Calculated properties

According to DFT (LDA), BaMgBiH (P3m1) has an atomic volume of 24.7 Å³ per atom.
According to AM05, MnRuAuAl (#216) has a magnetic moment per atom of 1.04 μ_B/atom.
According to hybrid DFT (HSE06), AuInAg (#166) has a formation energy of -0.08 eV atom⁻¹.
At the r2SCAN+D4 level, SiC (#136) (-3% axial strain in the [100] direction) shows a calculated minimum direct energy gap of 2.943 eV. As measured, unstrained SiC (cubic, F-43m) has a smallest direct gap of 6.0 eV (300 K).
According to hybrid DFT (HSE06), A15 Mo₃Sn (#223) (-3% equibiaxial strain in (001), other strain components zero) has a lowest optical-branch frequency at the BZ center (negative for an imaginary mode) of 116.1 1/cm.
According to DFT (r2SCAN), In₃Ga₃AlSb₇ (#160) (remark: without LO-TO splitting) has a highest optical phonon frequency at Γ of 317 1/cm.
According to DFT-PBEsol, Heusler MnCo₂Ge (+1.6% axial strain in the [111] direction) (remark: without LO-TO splitting) has a highest optical phonon frequency at Γ of 278 1/cm.
According to DFT-PBEsol, Ca₂Mg₄Te₃S₃ (#12) has a bulk modulus K of 43 GPa.
According to optB88-vdW, SnPb4SeTe4 (C2/m) (remark: doubtful: it includes the strain energy of another functional's geometry) has a formation energy of -0.44 eV atom⁻¹.
According to PBEsol+SOC, MnFe2Ni3 (P4/mmm) has an electronic density of states near the Fermi level (within about 0.2 eV) of 1.009 states/eV per atom, a max. atomic spin moment ms of 3.336 μB and a maximum absolute site-resolved orbital moment m_orb of 0.053 μB.
At the hybrid DFT (HSE06) level, ScGaAl₂N₄ (#6) (-1% biaxial strain parallel to (100)) shows a calculated minimum direct energy gap of 4.597 eV.
At the HISS level, HfZr3N4 (Pm-3m) shows a calculated band-gap energy of 0.00 eV.
At the PET-OMAD-S (machine-learned potential) level, wurtzite CdTe (at p = 2 GPa) shows an atomic volume of 32.8 Å³ per atom. In experiments on CdTe (F-43m) at ambient pressure, the volume is 34.01 Å³/atom (diffraction).
According to r2SCAN+SOC, MgHg₄SeTe₄ (#44) has a formation energy of -0.43 eV atom⁻¹.
According to PBEsol+U, Sr₃Mn₂O₈ (#166) has a max. atomic spin moment ms of 1.847 μB.
According to DFT-PBEsol, AgGaSTe (#9) (remark: without LO-TO splitting) has a highest optical phonon frequency at Γ of 323 1/cm.
According to DFT (r2SCAN), TaNbAsP (Pc) (+1% biaxial strain in the (010) plane) has an atomic volume of 16.9 Å³ per atom.
At the PET-OMAD-S (machine-learned potential) level, Au₃AgCu₂ (#123) (remark: without LO-TO splitting) shows a highest optical phonon frequency at Γ of 196 1/cm.
According to DFT (LDA), RbTlO (#160) has a calculated minimum direct energy gap of 1.555 eV.
According to DFT (LDA), HfPtCuIn (#216) (remark: without LO-TO splitting) has a highest optical phonon frequency at Γ of 159 1/cm.
At the WC level, MgHg2Te3 (Cmc21) shows a polycrystalline transverse sound velocity of 1.341 km s⁻¹ and a Debye temperature derived from elastic moduli of 138.2 K.
At the CAM-B3LYP level, GeHfO₄ (#65) shows a calculated minimum direct energy gap of 6.530 eV.
At the DFT (r2SCAN) level, Mg₂TeSe (#115) shows a polycrystalline transverse sound velocity of 2.096 km s⁻¹ and a Debye temperature derived from elastic moduli of 226.1 K.
According to EAM (force field), Ni₃Cu (#123) has an atomic volume of 11.1 Å³ per atom.
According to LAK, VPd2Cu (P4/mmm) (remark: doubtful: it includes the strain energy of another functional's geometry) has a formation energy of -0.08 eV atom⁻¹.
According to hybrid DFT (HSE06), BeS (#136) (+1% axial strain in the [001] direction) has a calculated band-gap energy of 4.36 eV. When unstrained BeS (F-43m) is measured, the band gap is 5.5 eV.
At the N12 level, Pt₃Sn₂Pb (#155) shows an atomic volume of 20.8 Å³ per atom.
At the hybrid DFT (HSE06) level, CaZnSi (Cmcm) shows an electronic density of states near the Fermi level (within about 0.4 eV) of 0.177 states/eV per atom.
According to DFT-PBEsol, LaAs₂O₄I (#123) has an atomic volume of 16.1 Å³ per atom.
According to rVV10, BiSbTe₂Cl₂ (#6) has a harmonic mean of the directional hole effective masses of 0.673 m₀, a G_VRH of 14.22 GPa, a Hill Young's modulus EH of 36.35 GPa and a VRH Poisson's ratio of 0.278.
At the DD-RSH-CAM level, Ga₂Al₄Sb₃As₃ (#25) shows a calculated minimum direct energy gap of 1.439 eV.
At the hybrid DFT (HSE06) level, ZrSn₂SSe₅ (#156) (at the lattice parameters of TiSn₂SSe₅) shows a calculated band-gap energy of 0.76 eV.